Calculated properties

| compound | space group | lab value | theory | volume [Å3/atom] |
|---|---|---|---|---|
| Mn(PO4)F | P21/c | - | r²SCAN+U | 11.5 |
| Al5La4Ba | P4/mmm | - | r²SCAN | 29.2 |
| Al2AuNi3Zr2 | P3m1 | - | r²SCAN | 15.4 |
| Na3Mg2PaTe6 | C2/m | - | r²SCAN+rVV10 | 29.5 |
| ReY3O8 | P2_1/c | volume 12.09 Å³/atom (diffraction) | r²SCAN | 12.1 |
| Ir2RbF11 | Ibam | - | r²SCAN | 18.3 |
| Pu2LiKCl8 | P2/m | - | r²SCAN+U | 30.0 |
| K3I2Br | P-3m1 | - | r²SCAN+rVV10 | 40.2 |
| WTa12 | R-3m | - | r²SCAN | 18.5 |
| AlPtPdSc | F-43m | - | r²SCAN | 15.9 |
| CrW2Ti | F-43m | - | r²SCAN | 15.0 |
| Fe2(TeO3)Cl2 | P21/m | - | r²SCAN+U+rVV10 | 16.9 |
| Au2AgMg3 | P4/mmm | - | r²SCAN | 17.7 |
| CuZrNS | R-3m | - | r²SCAN | 14.2 |
| Cu2Rb2SeS | Amm2 | - | r²SCAN+rVV10 | 30.5 |
| Ca2Rh4AlSi3 | P-4m2 | - | r²SCAN | 16.8 |
| Cu2NiCa8 | C2/m | - | r²SCAN+rVV10 | 33.3 |
| CsHgGa2Br8 | R-3 | - | r²SCAN+rVV10 | 33.3 |
| SnRh5Ca2Si2 | P4/mbm | - | r²SCAN | 16.5 |
| La3As5O12 | I-43m | - | r²SCAN | 16.4 |
| Sr2GdOsO6 | P21/c | - | r²SCAN | 14.1 |
| MnV4Ti | C2/m | - | r²SCAN | 13.9 |
| La4GeBi2 | I-42d | - | r²SCAN+rVV10 | 32.5 |
| W2V3Si3 | Ibam | - | r²SCAN | 13.4 |
| Co4YSi | Cmmm | - | r²SCAN | 13.9 |
| VPdNiSe4 | Imma | - | r²SCAN | 19.8 |
| In12CuCa4 | Im-3m | - | r²SCAN | 25.0 |
| La2AsIBr | P3m1 | - | r²SCAN+rVV10 | 34.4 |
| Rb3Sc3PaS8 | R-3m | - | r²SCAN+rVV10 | 26.2 |
| Ta3Rh2Ir | P4/mmm | - | r²SCAN | 15.7 |
| SnAgAu2 | Fm-3m | - | r²SCAN | 19.3 |
| Nb2O2(SO4)3 | Pna21 | volume 13.31 Å³/atom (153 K, diffraction) | r²SCAN | 13.5 |